Calculated properties

Crystal; Space group; System; experimental value; Functional; Remark; Result
L10 VPt; -; (001) plane strained biaxially by +1%; unstrained VPt (P4/mmm): volume 14.08 Å³/atom (diffraction); DFT-HSE06; -; volume 14.0 Å³ per atom
LaAuZn2Ga; I4mm, tetragonal; -; -; DFT-PBEsol; -; "density of states within about 0.2 eV of the Fermi level 0.507 states/eV per atom; shear modulus (Hill average) 32.35 GPa; Young's modulus (Hill average) 86.76 GPa; elastic constant C11 143.6 GPa; elastic constant C12 47.58 GPa; elastic constant C13 79.47 GPa"
InAl3N2Sb2; Cm; -; -; DFT-HSE06; -; calculated band gap 0.00 eV
AlIn3GeO8; Cm, monoclinic; -; -; DD-r2SCANH; -; calculated band gap 4.13 eV
zinc hexafluorostannate (ZnSnF6); P312, trigonal; -; -; GW (G0W0@PBEsol); -; calculated smallest direct gap 7.758 eV
potassium tetrafluorogallate (KGaF4); P4/mmm, tetragonal; -; -; DFT-PBEsol; -; formation energy -2.70 eV per atom
CdMgPt2Al; I-4m2, tetragonal; -; -; SevenNet-0 (machine-learned potential); -; formation energy -0.51 eV per atom
Mo2SSe2Te; R3m, rhombohedral; (0001) plane strained biaxially by -1.2%; -; MACE-MPA-0+D3(BJ) (machine-learned potential); without LO-TO splitting; highest zone-center phonon 413 cm⁻¹
LuScB2O6; R-3, rhombohedral; -; -; DFT-PBEsol; -; volume 10.6 Å³ per atom
AlGaPBi; Cc; -; -; PBEsol+D3(BJ); -; formation energy -0.11 eV per atom
AlBP2; P-4m2, tetragonal; keeping the AlBAs2 lattice; -; DFT-PBEsol; -; lowest optical phonon at the zone centre (negative if imaginary) 124.2 cm⁻¹
Mg3Zr; P4/mmm, tetragonal; -; -; DFT-r2SCAN; -; "lattice constant a 3.192 Å; lattice constant c 8.669 Å; density 3.086 g/cm³; mean distance to the nearest neighbour 3.119 Å"
Li2ZrGeN2O2; Pmm2; -; -; r2SCAN+D3(BJ); -; formation energy -1.66 eV per atom
Sc4Ag4AlGa3; Imm2, orthorhombic; -; -; r2SCAN+rVV10; doubtful: the cell and its end members may not have kept one structure; energy of mixing from ScAgGa and ScAgAl in the P-6m2 structure -1.444 meV/atom
In3AlAs4; P3m1; +1.5% biaxial strain in the (0001) plane; -; DD-RSH-CAM; -; calculated band gap 0.77 eV
MnPt8; I4/mmm, tetragonal; -; -; r2SCAN+rVV10; -; volume 15.0 Å³ per atom
B3PAsSb; P3m1, trigonal; at 8 gigapascals; -; GW (G0W0@PBEsol); -; calculated smallest direct gap 2.367 eV
Rb2AuI; Cmcm, orthorhombic; -; -; DFT-r2SCAN; -; hole mass (harmonic mean over directions) 1.043 m_e
Tl2ThSnS4; P2/m, monoclinic; -; -; DFT-r2SCAN; -; formation energy -1.15 eV per atom
Mg2Sc6N; Fm-3m, cubic; -; -; DFT-r2SCAN; -; "density 2.888 g/cm³; mean distance to the nearest neighbour 2.445 Å; lattice constant a 9.143 Å; mean distance from the N site to its 6 nearest neighbours 2.220 Å"
V4MoC4; I4/m, tetragonal; -; -; LDA+SOC; -; density of states within about 0.2 eV of the Fermi level 0.514 states/eV per atom
Sc2SbTe; R3m, rhombohedral; -; -; DFT (LDA); -; volume 24.1 Å³ per atom
MgPbSSe; C2/m, monoclinic; -; -; DFT-HSE06; -; formation energy -0.98 eV per atom
TeSe3O; P1; -1% biaxial strain in the (010) plane; -; AM05; -; calculated smallest direct gap 1.544 eV
Nb4MoSi; Cmmm, orthorhombic; -; -; PET-OMat-S (machine-learned potential); -; bulk modulus 184 GPa
As2SSe2; R-3m, rhombohedral; +3% (0001) biaxial strain, out-of-plane dimension fixed; -; vdW-DF-cx; without LO-TO splitting; highest zone-center phonon 243 cm⁻¹
Cs4CdHgBr2; Amm2, orthorhombic; -; -; r2SCAN+SOC; -; formation energy -1.12 eV per atom
LaSn2; P-3m1, trigonal; -; -; DFT-PBEsol; -; "density 7.176 g/cm³; mean distance to the nearest neighbour 3.043 Å; lattice constant a 4.891 Å; lattice constant c 4.204 Å; mean distance from the La site to its 6 nearest neighbours 3.338 Å"
KMg2Cd2P3; R-3m, rhombohedral; -; -; DFT-PBEsol; -; lowest optical phonon at the zone centre (negative if imaginary) 52.02 cm⁻¹
Mn2FeIn; F-43m, cubic; -; -; DFT-r2SCAN; not the ground state; volume 15.6 Å³ per atom
barium hexafluorostannate (BaSnF6); Fm-3m, cubic; (001) plane strained biaxially by -0.8%; -; DFT-PBEsol; -; volume 23.0 Å³ per atom
Cd3STe2; P3m1, trigonal; -; -; DFT-HSE06; -; calculated band gap 0.99 eV